BaYb2NiO5 (space group Immm), +1.5% uniaxial strain along [001], other dimensions held by r2SCAN (remark: 4f moments left out) => net moment 0.22 μB/atom
MoFeIrPb (space group R3m) by optB88-vdW => net moment 0.00 μB/atom
CuMg3O4 (space group R-3m) by PBEsol => net moment 0.12 μB/atom
HfZrMn4 (space group F-43m), spins parallel by WC => net moment 0.47 μB/atom
Ba₆Ni₅O₁₅ (space group R32), biaxially strained by +2% in the (10-10) plane, cell otherwise fixed by r2SCAN => net moment 0.08 μB/atom
Na₂VS₂F (space group C2/m), at 8 GPa by PBEsol => net moment 0.00 μB/atom
Mn₄Co₃Ni (space group I4/mmm) by HSE12s => net moment 2.57 μB/atom
FeBr₄ (space group I-42m) by r2SCAN+rVV10 => net moment 0.80 μB/atom
Ti3IrCo2 (space group P-3m1) by r2SCAN => net moment 0.44 μB/atom
VCrFe₄Pt₁₈ (space group I4/mmm), -0.8% equibiaxial strain in (001) by PBEsol (remark: not the ground state) => net moment 0.89 μB/atom
HfCrAu6 (space group P4/mmm) by r2SCAN-L (remark: not the ground state) => net moment 0.60 μB/atom
YFe₄Cu₃O₁₂ (space group Im-3), noncoplanar tetrahedral spin state by PBEsol => net moment 0.00 μB/atom
ThCr2Si2-type NpCo₂Si₂ by HSE06 => net moment 0.00 μB/atom
Fe₂AlB₂ (space group Cmmm), [100]–[001] shear strain: +5.4% by r2SCAN => net moment 0.60 μB/atom; vs experiment: unstrained Fe2AlB2 (orthorhombic Fe2AlB2 type, Cmmm): saturation moment per atom = 0.5 μB (powder, SQUID magnetometry)
PuSn₃ (space group Pm-3m) by r2SCAN (remark: not the ground state) => net moment 1.36 μB/atom
Fe₂InSe₂ (space group I4/mmm) by WC => net moment 1.09 μB/atom